DFT results

r²SCAN gives hexagonal lanthanum oxysulfide in P-3m1, #164 a calculated smallest direct gap of 3.592 eV.
GW (G0W0 from LDA) predicts that CaMg2Bi2 in P-3m1, #164 has a calculated smallest direct gap of 1.057 eV.
LAK predicts that InAlN2 in R-3m (+2% biaxial strain in the (0001) plane) has a calculated smallest direct gap of 2.834 eV. Measurements on Al0.5In0.5N (alloy, wurtzite, P63mc) find an optical gap of 2.56 eV (film, sputtered on sapphire, degenerate n-type 10^20-10^21 cm-3, Burstein-Moss shifted).
LDA predicts that marcasite-type iron diselenide ((100) in-plane biaxial strain of +2.4%, no out-of-plane cell relaxation) has a calculated smallest direct gap of 0.779 eV.
PBEsol0 predicts that cubic rubidium sulfide has a calculated smallest direct gap of 3.973 eV.
HSE06@PBE gives half-Heusler HfPtGe (+2% equibiaxial strain in (110)) a calculated smallest direct gap of 1.501 eV.
SCAN predicts that cubic gallium phosphide has a calculated smallest direct gap of 2.199 eV. In the lab, it shows a smallest direct gap of 2.76 eV (E0 transition).
GFN1-xTB (tight binding) predicts that c-boron arsenide (at 3 gigapascals) has a calculated smallest direct gap of 3.554 eV. Experimentally, BAs (zinc blende, F-43m) at ambient pressure has a smallest direct gap of 4.12 eV (300 K, spectroscopic ellipsometry).
HSE06@PBE gives magnesite (magnesium carbonate) a calculated smallest direct gap of 7.672 eV.
GGA-PBEsol predicts that Ga2AlP3 in I-4m2 has a calculated smallest direct gap of 1.670 eV.
PBEsol+D3 predicts that Cd3S2Se in I-4m2, #119 has a calculated smallest direct gap of 1.025 eV.
GGA-PBE gives SrGaSiH in P3m1, #156 (-2% equibiaxial strain in (0001)) a calculated smallest direct gap of 1.473 eV.
HSE06@PBE gives lithium antimonide (Li3Sb) in Fm-3m, #225 (under uniaxial strain of -1.6% in the [110] direction) a calculated smallest direct gap of 3.227 eV. As measured, Li3Sb (Fm-3m) has a smallest direct gap of 3.1 eV (film, optical).
PBE0 predicts that cubic aluminum antimonide (+1% equibiaxial strain in (001)) has a calculated smallest direct gap of 2.897 eV. In the lab, unstrained AlSb (zincblende, F-43m) shows a smallest direct gap of 2.32 eV (77 K, optical).
GW (G0W0 from PBE) predicts that BN in F-43m (+3% uniaxial strain along [110], other dimensions held) has a calculated smallest direct gap of 10.44 eV. In the lab, BN (hexagonal layered, P63/mmc) shows a smallest direct gap of 6.36 eV (film, 300 K, photocurrent excitation spectroscopy).
GGA-PBEsol gives GaAl2P2As in P3m1, #156 a calculated smallest direct gap of 1.511 eV.
LDA predicts that magnesium cyanamide (MgCN2) in R-3m, #166 has a calculated smallest direct gap of 4.477 eV.
HSE06@PBE gives BaAlSiH in P3m1, #156 a calculated smallest direct gap of 1.737 eV.
GW (G0W0 from LDA) gives sodium telluride (Na2Te) in Fm-3m, #225 a calculated smallest direct gap of 3.339 eV.
HSE06@PBE predicts that luzonite Ga3AlAs4 has a calculated smallest direct gap of 1.560 eV. In the lab, Ga0.75Al0.25As (alloy, F-43m) shows a band gap of 1.81 eV (film, 300 K, direct, reflectivity).
HSE06@PBE gives CaSiO3 in R-3c a calculated smallest direct gap of 5.606 eV.
GW (G0W0 from PBE) predicts that zinc-blende BeSe in F-43m has a calculated smallest direct gap of 5.784 eV. In experiments on it, the smallest direct gap is 5.5 eV (zincblende, direct gap at zone centre).
r2SCAN+rVV10 gives 2H-MoSSe in P63mc (+2% biaxial strain in the (0001) plane) a calculated smallest direct gap of 1.452 eV.
GGA-PBEsol predicts that ZrSiC2 in R3m, #160 has a calculated smallest direct gap of 0.970 eV.
HSE06@PBE predicts that wurtzite zinc oxide in P6_3mc, #186 (-0.8% equibiaxial strain in (0001)) has a calculated smallest direct gap of 2.576 eV. In the lab, unstrained ZnO (P63mc) shows a band gap of 3.37 eV (powder, 10 K, photoluminescence).
r²SCAN predicts that KLuS2 in R-3m has a calculated smallest direct gap of 3.577 eV.
HSE predicts that CdZn2S3 in P3m1 has a calculated smallest direct gap of 2.677 eV.
GGA-PBE gives cadmium sulfide (CdS) in P6_3mc, #186 (cell parameters taken from CdSe) a calculated smallest direct gap of 0.911 eV. In the lab, unstrained CdS (P63mc) shows a band gap of 2.42 eV (bulk).
GGA-PBEsol predicts that zinc telluride (ZnTe) in F-43m, #216 (-1.2% equibiaxial strain in (001)) has a calculated smallest direct gap of 1.278 eV. Experiment gives unstrained ZnTe (F-43m) a band gap of 2.26 eV (298 K).
PBE0 predicts that Ga3P2As in P3m1, #156 has a calculated smallest direct gap of 2.777 eV.
GGA-PBE gives chalcopyrite-type NaPN2 ((001) in-plane biaxial strain of +4.5%, no out-of-plane cell relaxation) a calculated smallest direct gap of 4.380 eV.
HSE06@PBE predicts that CaCd2P2 in P-3m1, #164 has a calculated smallest direct gap of 1.679 eV. In experiments on it, the band gap is 1.58 eV (powder, photoluminescence).